rSCAN predicts that a (010) slab of ordered Mo0.75W0.25Si2 (Immm) (t_film = 3.9 Å) has a mean density of states in a window of roughly ±0.2 eV centred on E_F of 1.072 states/eV per atom.

r2SCAN meta-GGA predicts that a (110) slab of tin disulfide (I-42d) (t_film = 9.7 Å) has a surface energy σ of 0.6 J/m^2.

PBE0 gives thortveitite-type cadmium pyrovanadate a calculated bandgap energy of 4.7 eV.

DFT (PBE) gives a Vac_Ta⁰ center in aluminum tantalate (P2/c) (24-site supercell) a calculated widest band gap in the vicinity of the Fermi level of 3.094 eV and a calculated E_LUMO − E_HOMO of 0.000 eV.

MACE-MPA-0 (machine-learned potential) gives the (110) surface of CsCl-type MgRh (Pm-3m) (8.8 Å film) a surface energy σ of 1.5 J/m^2.

SevenNet-0+D3(BJ) (machine-learned potential) gives In3GaTeSe3 (Cm) a B_0 of 28 GPa.

DFT (PBE) gives a (110) slab of zinc-blende copper(I) chloride (t_film = 13.4 Å) (remark: doubtful: the cells may differ in a second way, such as a distortion that only some of them made, so their differences needn't come from the stated change) a calculated bandgap energy of 1.0 eV. When bulk CuCl (F-43m) is measured, the band gap is 3.4 eV.

SevenNet-0+D3(BJ) (machine-learned potential) predicts that a (11-20) slab of 2H-copper indium oxide (P6_3/mmc) (t_film = 6.6 Å) has a surface energy σ of 1.0 J/m^2.

RPBE+D3 predicts that InGaAl10As12 (Amm2) has a hole conductivity effective mass (directional harmonic mean) of 0.243 mₑ.

DFT (PBE) predicts that a sheet of bismuth telluride has an ionisation energy of 5.4 eV.

rev-vdW-DF2 predicts that a sheet of LiSbO2 (P4mm) (1 layer) (remark: doubtful) has a conduction band minimum below the vacuum level of 3.5 eV.

PET-MAD-S 1.6+D3(BJ) (machine-learned potential) gives Mo4S5Te2Se (Pm) a formation energy of -0.8 eV per atom.

DFT (PBEsol) gives ordered Al0.25Ga0.75N (Pm-3m) a highest Γ-point phonon frequency of the simulation cell of 603.0 1/cm and an energy relative to the composition-weighted average of AlN and GaN in their Fm-3m forms of 25.22 meV per atom.

DFT-LDA predicts that VMn (Pm-3m) has a lattice constant a of 2.812 Å. Experimentally, VMn (Pm-3m) has a = 2.904 Å (powder, X-ray Debye-Scherrer).

DFT (PBE) predicts that FeB-type zirconium monosilicide has a lattice constant a of 7.009 Å, a unit-cell parameter b of 3.803 Å, a lattice constant c of 5.318 Å, a ρ_calc of 5.591 g/cm3, a mean nearest-neighbor separation of 2.609 Å and a shortest interatomic distance of 2.479 Å. Experimentally, it has a = 6.968, b = 3.778, c = 5.291 Å (diffraction, on the paper's own axes) and a density of 5.66 g/cm³ (FeB type).

MACE-MPA-0 (machine-learned potential) predicts that YSc2Al2GaN6 (C2) has a highest Γ-point phonon frequency of the simulation cell of 650.5 1/cm and an energy relative to the composition-weighted average of YSc4GaN6 and YAl4GaN6 in their C2 forms of 48.98 meV per atom.

DFT (PBEsol) gives Br substituting for Te in PdTe2 (P-3m1) (under +0.8% of biaxial strain in the (0001) plane, 1 in 18) a lattice constant a of 4.072 Å, a lattice constant c of 5.019 Å and a ΔV_atom/V_atom of 0.271 %.

r2SCAN+rVV10 predicts that ordered WS1.5Te0.5 (Pmn2_1) (remark: doubtful: it includes the strain energy of another functional's geometry) has a formation energy of -0.7 eV per atom.

DFT (PBEsol) predicts that a (110) slab of zinc-blende magnesium selenide (t_film = 6.3 Å) has a surface energy σ of 0.5 J/m^2.

DFT (PBE) gives Al substituting for Zn in zinc-blende ZnSe (F-43m) (1 in 16) a lattice constant a of 5.773 Å, a ⟨d⟩ from the doped site to its 4 NNs of 2.456 Å and a ΔV_atom/V_atom of 1.776 %.

HSE06@PBE predicts that a sheet of InGaSe2 (R3m) (2 layers) has a calculated bandgap energy of 1.6 eV.

DFT (PBEsol) gives a (11-20) slab of ordered Sc0.5In0.5N (P3m1) (t_film = 3.5 Å) an ionisation energy of 4.5 eV.

DFT (PBE) predicts that a Vac_Zr⁰ center (site 1 of 2) in ordered Zr0.75Ti0.25N (P4/mmm) (+0.75% biaxial strain in the (001) plane, 32-atom supercell) has a mean density of states in a window of roughly ±0.4 eV centred on E_F of 0.364 states/eV per atom.

DFT (PBE) predicts that Na3SbO4 (P-43n) has a calculated widest band gap in the vicinity of the Fermi level of 2.463 eV and a calculated E_LUMO − E_HOMO of 2.463 eV.

DFT (PBEsol) predicts that CoCu3 (Pm-3m) (remark: doubtful: it includes the strain energy of another functional's geometry) has a mixing energy relative to Cu and Co in the Fm-3m structure of 189.1 meV per atom.

DFT (PBE) gives a Vac_Zr⁰ center (next to 2 C and 4 N) in Zr2CN (P4/mmm) (32-atom supercell, referenced to the pure elements) (remark: doubtful: it includes the strain energy of another functional's geometry) an E_form of 5.1 eV.

DFT (PBE) predicts that Ba2Sn2Hf3ZrO12 (Cm) has a formation energy of -3.1 eV per atom.

DFT-LDA predicts that a (110) film of KHg2 (approximately 9 Å thick) has a WF of 3.2 eV.

DFT (PBEsol) predicts that ordered ZnSe0.2Te0.8 (R3m) has a minimum optical phonon frequency ω_min at the Γ point (imaginary modes negative) of 29.22 1/cm.

PBE+D3 predicts that a sheet of CdCl2-type cadmium bromide (R-3m) (layer count 2) has an ionisation energy of 7.2 eV.

rev-vdW-DF2 predicts that WTiMoS6 (P3m1) has a mean density of states in a window of roughly ±0.4 eV centred on E_F of 0.198 states/eV per atom, a G_VRH of 37.24 GPa, a Young's modulus (Voigt–Reuss–Hill average) of 92.54 GPa, an elastic stiffness constant C11 of 212.8 GPa, an elastic stiffness constant C12 of 63.23 GPa and an elastic stiffness constant C13 of 15.01 GPa.

DFT (PBE) gives a (11-20) slab of Si2CGe (P3m1) (t_film = 6.8 Å) an ionisation energy of 4.3 eV.